When the (0001) surface plane of zirconium carbide (Zr3C2) in R-3c (slab thickness = 5.4 Å) is calculated with GGA-PBEsol, the surface energy σ is 2.56 J/m².
When Si substituting for As (next to 2 Ga and 2 In) in In3GaAs3Bi in Amm2 (1 in 12) is calculated with PET-OMat-S (machine-learned potential), the substitutional energy is 0.89 eV.
We ran GGA-PBE on the (010) surface plane of magnesium hafnium oxide (MgHf2O5) in Cmcm (slab thickness = 10.3 Å) and found that its computed band gap is 3.52 eV.
When the (110) surface plane of bcc Fe in Im-3m (slab thickness = 13.8 Å) is calculated with GGA-PBEsol, the surface energy σ is 2.88 J/m². Experiment gives Fe (α (bcc), Im-3m) a mean surface energy of 2.2 J/m².
When MgSnN2 in P-6m2 is calculated with GGA-PBE, the length of lattice vector a is 3.737 Å, the c is 4.400 Å, the mass density is 5.337 g/cc, the mean nearest-neighbour distance is 2.158 Å and the shortest interatomic distance d_min is 2.158 Å.
We ran GLLB-SC on gallium selenide (GaSe) in P-6m2 and found that its orientationally averaged effective hole mass (harmonic average) is 0.264 m_0. Experimentally, it has a hole mass of 1.1 m_e (epsilon (AB stacking), in the basal plane, 85 K, ARPES).
When N_O (next to 1 Ti) in barium lead titanium oxide (BaPbTi2O6) in I4mm (substituted fraction x = 1/18) is calculated with GGA-PBE, the substitutional energy is 5.14 eV.
We ran MACE-MPA-0 (machine-learned potential) on the (100) surface of InAlO3 in C2/m (6.3 Å film) and found that its surface energy σ is 0.39 J/m².
When the (11-20) surface of Si2GeSn in P3m1 (8.1 Å film, hydrogen-capped) is calculated with r²SCAN, the ionization potential is 4.86 eV.
We ran revPBE+D3(BJ) on the (10-10) surface plane of 2H-AlN (slab thickness = 16.2 Å) and found that its computed band gap is 2.84 eV. Experimentally, bulk AlN (2H, P63mc) has a band gap of 6.2 eV (300 K).
When the (001) surface of Sr2CuO3 in Immm (6.3 Å film) is calculated with r²SCAN, the computed band gap is 0.00 eV. In the lab, bulk Sr2CuO3 (single-chain cuprate, Immm) shows a band gap of 1.5 eV.
When the (110) surface of Ga3AsN2 in Cmc21 (10.3 Å film) is calculated with HSE03, the electron affinity is 3.87 eV.
When titanium iridium silicide (Ti3IrSi4) in Pm is calculated with RPBE, the density of states within about 0.4 eV of the Fermi energy is 0.557 states/eV per atom.
When the (0001) surface plane of β-Sn3N4 (slab thickness = 5.2 Å) is calculated with GGA-PBE, the electron work function is 5.51 eV.
When ordered Ta0.8Nb0.2C in C2/m is calculated with PET-OMat-S (machine-learned potential), the volume is 11.3 A^3/atom.
We ran LDA on ordered CsHgSbSe1.5S1.5 in Cm and found that its mass density is 5.979 g/cc, its mean nearest-neighbour distance is 2.718 Å, its length of lattice vector a is 15.20 Å, its lattice constant b is 4.137 Å, its c is 10.98 Å and its β (conventional cell) is 90.87 deg.